Formula & Symmetry & Case & Functional & Remark & Result & measured \\
\hline
vacancy-ordered double perovskite Cs2SnCl6 & - & - & PBEsol & doubtful & hole mass (harmonic mean over directions) 1.676 m_e & - \\
h-ScN & P6_3/mmc & started as wurtzite & PET-OMat-S+D3(BJ) (machine-learned potential) & - & bulk modulus 165 GPa & ScN (Fm-3m): bulk modulus 221 GPa (powder, synchrotron XRD in a diamond anvil cell to 53.9 GPa) \\
Pd3Au3Sn2 & Pmm2 & - & PET-OMat-S (machine-learned potential) & - & volume 17.9 Å³ per atom & - \\
Rb2K3Cl5 & C2/m & -1.2% biaxial strain in the (010) plane & PBEsol & - & longest distance from Rb to its first shell of neighbours 3.317 Å; strain normal to the (010) plane 0.945 % & - \\